Calculated properties

formula & space group & system & measured & theory & remark & result \\
\hline
purple plague (AuAl2) & - & - & volume = 18.00 Å³/atom (diffraction) & PBE & - & volume 19 Å³/atom \\
Co2AgCu & P-6m2 & constrained to the Co2AgAl lattice & - & PBE & doubtful & net moment 0.8 μB/atom \\
ordered Al2S1.5Se1.5 & P2/m & uniaxial [100] strain of -1.5% & - & PBE+D3(BJ) & - & volume 20 Å³/atom \\
TiSiC2 & R3m & uniaxial [0001] strain of -1% & - & PET-OMat-S (machine-learned potential) & - & volume 12 Å³/atom \\
CaZn2N2 & P2/m & - & - & PET-OMat-S (machine-learned potential) & - & energy of formation -0.2 eV/atom \\
BaSrTi2O6 & Amm2 & -3% biaxial strain parallel to (001) & - & PET-MAD-S 1.6 (machine-learned potential) & - & energy relative to the unstrained cell 16.50 meV/atom; mean in-plane stress, positive in tension -5.370 GPa \\
CeIr3B2 & P6/mmm & - & - & PBEsol & - & net moment 0.1 μB/atom \\
ordered Ga0.75Al0.25As & P3m1 & - & - & GFN1-xTB (tight binding) & - & volume 23 Å³/atom \\